As measured, RbZn2(BO3)Cl2 (R32) has an optical gap of 6.25 eV (UV absorption edge). With HSE, we obtain for RbZn2(BO3)Cl2 in R32, #155 a calculated band gap of 5.61 eV.

With r2SCAN+U, we obtain for Mn(CO3)2 in P21/c a me* at 10° from the ab-plane normal of 1.7 m_0, a conduction-band effective mass along b of 4.2 m_0 and an effective mass mn* for electrons 10° away from the a axis of 11 m_0.